Calculated properties

MnBO₃ [C2/c] by r2SCAN+U => volume 9.2 Å³ per atom
orthorhombic antiperovskite Sr₃SiO by r2SCAN+rVV10 => volume 25.4 Å³ per atom; vs experiment: volume = 25.54 Å³/atom (diffraction)
VAu₅ [C2/m] by r2SCAN meta-GGA => volume 17.2 Å³ per atom
CaFeOSe [Pnma] by r2SCANh => volume 18.9 Å³ per atom
MnFe₂Sn₃ [Cmmm] by r2SCAN meta-GGA => volume 18.8 Å³ per atom
MgMo₂O₄ [I4̄m2] by r2SCAN meta-GGA => volume 10.7 Å³ per atom
Mg₃MnTe₄ [Pmm2] by r2SCAN meta-GGA => volume 33.3 Å³ per atom
Y₃C₂ [P3̄m1] by r2SCAN+rVV10 => volume 21.0 Å³ per atom
Zr₂Mn₃Ni [P6₃/mmc] by r2SCAN meta-GGA => volume 16.1 Å³ per atom
NbW₂ [Fmmm] by r2SCAN meta-GGA => volume 16.5 Å³ per atom
Rh₂UO₆ [P4₂/mnm] by HSE06 hybrid DFT => volume 11.6 Å³ per atom
BaRh₂Ga₂ [Fddd] by r2SCAN meta-GGA => volume 21.6 Å³ per atom
Y₁₀Ge₃Bi₃ [P6̄2m] by r2SCAN meta-GGA => volume 27.1 Å³ per atom
Y₃Rh₄Hg [R3̄m] by r2SCAN meta-GGA => volume 18.9 Å³ per atom
Cs₂PdAs₂ [Cmcm] by HSE06 hybrid DFT => volume 34.9 Å³ per atom
CaPbTe₂ [I4₁/amd] by r2SCAN+rVV10 => volume 33.3 Å³ per atom
RbSc₃Te₄ [P6₃/mmc] by r2SCAN+rVV10 => volume 29.2 Å³ per atom
La3Co2TlSn6 [Cmmm] by r2SCAN+rVV10 => volume 24.5 Å³ per atom
Ge₂SiS₆ [Ibam] by r2SCANh => volume 24.0 Å³ per atom
monoclinic CoSb2 [P21/c] by r2SCAN+rVV10 => volume 19.8 Å³ per atom
InCrTeO6 [P321] by r2SCAN meta-GGA => volume 11.4 Å³ per atom
Sr₂YSbO₆ [Fm3̄m] by r2SCAN meta-GGA => volume 14.3 Å³ per atom
ZnRuO4 [P2/c] by r2SCAN meta-GGA => volume 10.6 Å³ per atom
TlSn₂Se₃ [P3̄m1] by r2SCAN+rVV10 => volume 27.1 Å³ per atom
Ba₂VN₃ [Cmce] by r2SCAN meta-GGA => volume 18.4 Å³ per atom
Ru3Al2B2 [Cmmm] by r2SCAN meta-GGA => volume 11.1 Å³ per atom
Cu₂HgO₄ [I4₁/a] by r2SCAN+U => volume 11.1 Å³ per atom
YAlSe₃ [P2₁/c] by HSE06 hybrid DFT => volume 27.7 Å³ per atom
NaCrO(AsO₄) [C2/c] by r2SCANh => volume 11.3 Å³ per atom
RbNa₂HoBr₆ [C2] by r2SCAN+rVV10 => volume 36.1 Å³ per atom
Sc₃Ru₂Au [P3̄m1] by r2SCAN meta-GGA => volume 17.1 Å³ per atom
MgMnN2 [R-3m] by r2SCAN meta-GGA => volume 9.0 Å³ per atom